Formula	Symmetry	Case	Theory	Remark	Result
Na3As	P63/mmc	-	hybrid DFT (HSE06)	-	calculated least direct gap 0.78 eV; calculated band gap with spin-orbit coupling 0.69 eV
Rb<sub>2</sub>LiYH<sub>6</sub>	#225	-	DFT (r2SCAN)	-	formation energy -0.4 eV per atom
Sr2InMoO5N	Cmc21	(110) surface	DFT (r2SCAN)	-	ionization potential 5.2 eV
cubic Laves phase ScCo<sub>2</sub>	-	(210) surface plane	DFT (r2SCAN)	-	work function 3.8 eV
Ti<sub>3</sub>O	#163	(11-22) surface plane	r2SCAN+rVV10	-	surface energy 2.2 J/m²
BaNd<sub>4</sub>Os<sub>5</sub>Si<sub>15</sub>	#79	(130) surface plane	DFT (r2SCAN)	-	surface energy 1.4 J/m²
NiAs-type IrSn	#194	(20-21) surface plane	DFT (r2SCAN)	-	work function 4.4 eV
NaNbTe2	R3m	-	r2SCAN+rVV10	-	density 6.14 g/cm³; energy above competing phases 12 meV/atom; cohesive energy 3.99 eV/atom
Lu2Si2O7	P-1	-	DFT (r2SCAN)	-	formation energy -3.5 eV per atom
Pt<sub>8</sub>GeB<sub>3</sub>	#164	(20-21) surface plane	DFT (r2SCAN)	-	work function 5.3 eV
Zr<sub>2</sub>Ti<sub>3</sub>N<sub>6</sub>	#12	-	DFT (PBEsol)	-	formation energy -1.7 eV per atom
GdAlO<sub>3</sub>	#206	-	DFT (r2SCAN)	the magnetic order is undecided	net magnetic moment 0.7 μB per atom
Ca<sub>2</sub>Zr<sub>3</sub>Ge<sub>4</sub>	#14	-	DFT (PBEsol)	-	volume 21 Å³ per atom
La<sub>23</sub>RuO<sub>24</sub>(O<sub>2</sub>)<sub>12</sub>	#6	pH: 7	a Pourbaix diagram (r2SCAN, with tabulated energies of ions and oxides)	-	driving force to decompose in water at pH 7 and 1.23 V 0.35 eV per atom; share of its atoms other than O and H that dissolve or leave as gas at pH 7 and 1.23 V 96 %; volume of the solids with oxygen that it turns into at pH 7 and 1.23 V, over its own 0.0
Ba<sub>4</sub>Bi<sub>2</sub>O	#107	-	r2SCAN+rVV10	-	volume 37 Å³ per atom
Cs<sub>2</sub>TcO<sub>3</sub>F<sub>3</sub>	#186	-	r2SCAN+rVV10	-	density 4.67 g/cm³; energy above competing phases -75 meV/atom; cohesive energy 4.55 eV/atom
Zr8Os13Si3	P-3m1	-	DFT (r2SCAN)	-	shear modulus 77 GPa; Young's modulus 209 GPa
ZrTiN<sub>2</sub>	#123	-	DFT (r2SCAN)	-	formation energy -1.9 eV per atom
Sc<sub>4</sub>WRu<sub>5</sub>	#83	(211) surface plane	DFT (r2SCAN)	-	surface energy 2.3 J/m²
Sr3Bi2O	Cmcm	(021) surface	r2SCAN+rVV10	perhaps lowered by a distortion	surface energy 0.7 J/m²
NaSi	#15	-	r2SCAN+rVV10	-	formation energy -0.1 eV per atom
Rh<sub>5</sub>In<sub>4</sub>Al	#10	-	DFT (r2SCAN)	-	shear modulus 72 GPa; Young's modulus 190 GPa
CoIn<sub>3</sub>	#136	(112) surface plane, spin-restricted	r2SCAN+rVV10	-	surface energy 1.1 J/m²
double perovskite Ca<sub>3</sub>TeO<sub>6</sub>	-	(100) surface plane	DFT (r2SCAN)	perhaps lowered by a distortion	surface energy 1.3 J/m²
Zn<sub>30</sub>GeTe<sub>24</sub>S<sub>5</sub>	#5	-	HSEsol	-	calculated band gap 0.6 eV
AgPdF<sub>6</sub>	#2	-	DFT (r2SCAN)	-	largest atomic moment 0.55 μB; magnetisation 0.11 T; lead of parallel spins over the best other order 2 meV per magnetic atom
WSeS	R3m	-	vdW-DF3-opt2	-	barrier to sliding 2.28 meV/Å²
Mn<sub>5</sub>Si<sub>3</sub>	#193	(0001) surface plane	RPBE	on (0001), next to Mn and Si	barrier to splitting gaseous N2 in RPBE 1.24 eV; transition-state energy for splitting N2 in RPBE 1.24 eV; energy of N2's fragments side by side in RPBE -0.36 eV
CsNi<sub>3</sub>Ge<sub>4</sub>	#166	-	DFT (PBEsol)	-	formation energy -0.3 eV per atom
HfNb<sub>3</sub>Se<sub>2</sub>	#8	-	DFT (r2SCAN)	-	bulk modulus 93 GPa
Ta<sub>2</sub>W<sub>2</sub>Co<sub>2</sub>PbSn	#25	(001) surface plane	RPBE	-	adsorption energy of H by RPBE -0.96 eV
In<sub>2</sub>AlN<sub>3</sub>	#44	neutral V<sub>N</sub>	r2SCAN+rVV10	-	change of the net moment by a vacancy 0.00 μB